{"compound": "CrPt₆Cu", "space_group": "Fm3̄m", "system": "6 GPa", "method": "MGGAC", "density of states within about 0.2 eV of the Fermi level [states/eV per atom]": 1.075, "spin polarisation near the Fermi level [%]": 11.01, "largest spin moment on one atom [μB]": 3.295}
{"compound": "InBi", "space_group": "P4/mmm", "method": "GGA-PBEsol", "density of states within about 0.2 eV of the Fermi level [states/eV per atom]": 0.580}
{"compound": "ordered HgS₀.₂₅Se₀.₅Te₀.₂₅", "space_group": "P2/m", "method": "r²SCAN", "remark": "doubtful", "density of states within about 0.2 eV of the Fermi level [states/eV per atom]": 0.473}
{"compound": "ReNb₂S₃Se₃", "space_group": "P3m1", "method": "r²SCAN-L", "density of states within about 0.2 eV of the Fermi level [states/eV per atom]": 0.927}
{"compound": "AuLi₄", "space_group": "I4/m", "method": "BEEF-vdW", "density of states within about 0.2 eV of the Fermi level [states/eV per atom]": 0.367}
{"compound": "PtCu₂", "space_group": "C2/m", "system": "16 GPa", "method": "WC", "density of states within about 0.2 eV of the Fermi level [states/eV per atom]": 0.411}
{"compound": "MgGa₆Al", "space_group": "P4/mmm", "system": "10 GPa", "method": "r²SCAN", "density of states within about 0.2 eV of the Fermi level [states/eV per atom]": 0.325}
{"compound": "IrSn₄", "space_group": "Ccce", "system": "(010) plane strained biaxially by -1.2%", "method": "TM", "remark": "doubtful", "density of states within about 0.2 eV of the Fermi level [states/eV per atom]": 0.347}
{"compound": "PuOs₂Ge₂", "space_group": "I4/mmm", "method": "mBEEF", "density of states within about 0.2 eV of the Fermi level [states/eV per atom]": 1.385, "spin polarisation near the Fermi level [%]": 59.17, "largest spin moment on one atom [μB]": 5.268}
{"compound": "CdGeN₂", "space_group": "R3̄m", "method": "optPBE-vdW", "density of states within about 0.2 eV of the Fermi level [states/eV per atom]": 0.184, "mean Fermi velocity [10⁵ m/s]": 2.438, "elastic constant C11 [GPa]": 85.67, "elastic constant C12 [GPa]": 43.49, "elastic constant C13 [GPa]": 56.27, "elastic constant C33 [GPa]": 212.4}
{"compound": "Zr₃Ir₂PdGaAl₂", "space_group": "Amm2", "system": "lattice parameters set to Ti₃Ir₂PdGaAl₂ values", "method": "GGA-PBEsol", "density of states within about 0.2 eV of the Fermi level [states/eV per atom]": 0.442}
{"compound": "Mn₂CoGe", "space_group": "F4̄3m", "system": "16 GPa", "method": "mBEEF", "remark": "doubtful", "density of states within about 0.2 eV of the Fermi level [states/eV per atom]": 0.423, "mean Fermi velocity [10⁵ m/s]": 3.041, "spin polarisation near the Fermi level [%]": 99.96, "largest spin moment on one atom [μB]": 3.194}
{"compound": "Li₂CdSn", "space_group": "F4̄3m", "method": "MS0", "density of states within about 0.2 eV of the Fermi level [states/eV per atom]": 0.103}
{"compound": "HfPdSb", "space_group": "P-62m", "system": "+1% biaxial strain in the (0001) plane, other dimensions held", "method": "rMS-RPBEl", "density of states within about 0.2 eV of the Fermi level [states/eV per atom]": 0.732, "energy relative to the unstrained cell [meV/atom]": 3.284, "mean in-plane stress, positive in tension [GPa]": 2.797}
{"compound": "Fe₂Pt", "space_group": "P3̄m1", "system": "5 GPa", "method": "PBEsol+SOC", "density of states within about 0.2 eV of the Fermi level [states/eV per atom]": 1.205, "largest spin moment on one atom [μB]": 2.767, "largest orbital moment on one atom, in size [μB]": 0.099}
{"compound": "Eu₂Au₄GaGe₃", "space_group": "P4̄m2", "method": "MS-B86bl", "density of states within about 0.2 eV of the Fermi level [states/eV per atom]": 1.083, "spin polarisation near the Fermi level [%]": 63.03, "largest spin moment on one atom [μB]": 6.514}
{"compound": "Gd3Pb7", "space_group": "Cmmm", "system": "on the lattice of Gd3Sn7", "method": "HSEsol", "density of states within about 0.2 eV of the Fermi level [states/eV per atom]": 0.338, "spin polarisation near the Fermi level [%]": -3.28, "largest spin moment on one atom [μB]": 7.140}
{"compound": "Mg₅Y₃", "space_group": "I4/mmm", "system": "lattice parameters set to Mg₅Sc₃ values", "method": "GGA-PBEsol", "density of states within about 0.2 eV of the Fermi level [states/eV per atom]": 0.770}
{"compound": "Co₂AgRu₄", "space_group": "Imm2", "method": "GGA-PBEsol", "density of states within about 0.2 eV of the Fermi level [states/eV per atom]": 1.181, "spin polarisation near the Fermi level [%]": -18.87, "largest spin moment on one atom [μB]": 1.271}
{"compound": "VNbCo6", "space_group": "P-6m2", "system": "on the lattice of VCrCo6", "method": "rVV10", "density of states within about 0.2 eV of the Fermi level [states/eV per atom]": 0.860}
{"compound": "Ba₂LaCoO₆", "space_group": "Fm3̄m", "system": "(001) plane strained biaxially by +2%", "method": "GGA-PBEsol", "density of states within about 0.2 eV of the Fermi level [states/eV per atom]": 0.565, "spin polarisation near the Fermi level [%]": -99.07, "largest spin moment on one atom [μB]": 1.372, "energy relative to the unstrained cell [meV/atom]": 9.552, "mean in-plane stress, positive in tension [GPa]": 5.186}
{"compound": "Sc₂NiGaO₆", "space_group": "R3", "system": "lattice parameters set to Sc₂NiAlO₆ values", "method": "GGA-PBEsol", "density of states within about 0.2 eV of the Fermi level [states/eV per atom]": 0.320, "spin polarisation near the Fermi level [%]": 99.95, "largest spin moment on one atom [μB]": 0.724}
{"compound": "CaLaZn", "space_group": "I4mm", "system": "under uniaxial strain of +0.8% in the [100] direction", "method": "TM", "density of states within about 0.2 eV of the Fermi level [states/eV per atom]": 0.950, "mean Fermi velocity [10⁵ m/s]": 2.547}
{"compound": "PdNi₃", "space_group": "C2/m", "system": "FM state", "method": "r²SCAN", "density of states within about 0.2 eV of the Fermi level [states/eV per atom]": 0.819, "mean Fermi velocity [10⁵ m/s]": 3.608, "spin polarisation near the Fermi level [%]": -65.66, "largest spin moment on one atom [μB]": 0.925}
{"compound": "MoCr₇", "space_group": "I4/mmm", "system": "6 GPa", "method": "GGA-PBEsol", "density of states within about 0.2 eV of the Fermi level [states/eV per atom]": 0.713, "shear modulus (Hill average) [GPa]": 134.0, "Young's modulus (Hill average) [GPa]": 350.4, "elastic constant C11 [GPa]": 465.9, "elastic constant C12 [GPa]": 256.8, "elastic constant C13 [GPa]": 183.1}
{"compound": "ScTe2", "space_group": "Immm", "system": "+1% uniaxial strain along [010]", "method": "LDA", "density of states within about 0.2 eV of the Fermi level [states/eV per atom]": 0.350}
{"compound": "Fe₇Pb", "space_group": "I4/mmm", "method": "MS0", "density of states within about 0.2 eV of the Fermi level [states/eV per atom]": 0.613, "spin polarisation near the Fermi level [%]": -25.55, "largest spin moment on one atom [μB]": 2.671}
{"compound": "SmMn2Sn2", "space_group": "I4/mmm", "system": "on the lattice of SmMn2Ge2", "method": "HISS", "density of states within about 0.2 eV of the Fermi level [states/eV per atom]": 0.203, "spin polarisation near the Fermi level [%]": -20.08, "largest spin moment on one atom [μB]": 5.060}
{"compound": "Mg6SnAl", "space_group": "P4/mmm", "method": "MVS", "density of states within about 0.2 eV of the Fermi level [states/eV per atom]": 0.344}
{"compound": "L12 FePd₃", "lab value": "ordered moment = 2.73 μB (ordered AuCu3 type, for Fe)", "method": "r²SCAN+SOC", "density of states within about 0.2 eV of the Fermi level [states/eV per atom]": 0.601, "largest spin moment on one atom [μB]": 3.504, "largest orbital moment on one atom, in size [μB]": 0.061}
{"compound": "Ti₄RuAu", "space_group": "P4/mmm", "system": "under uniaxial strain of +2.4% in the [001] direction", "method": "r²SCAN", "density of states within about 0.2 eV of the Fermi level [states/eV per atom]": 0.527, "uniaxial stress, positive in tension [GPa]": 3.042}
{"compound": "TiPdGe", "space_group": "P6̄2m", "system": "+2% strain along [11̄00], no Poisson relaxation", "method": "GGA-PBEsol", "density of states within about 0.2 eV of the Fermi level [states/eV per atom]": 0.523, "energy relative to the unstrained cell [meV/atom]": 4.650, "uniaxial stress, positive in tension [GPa]": 4.794}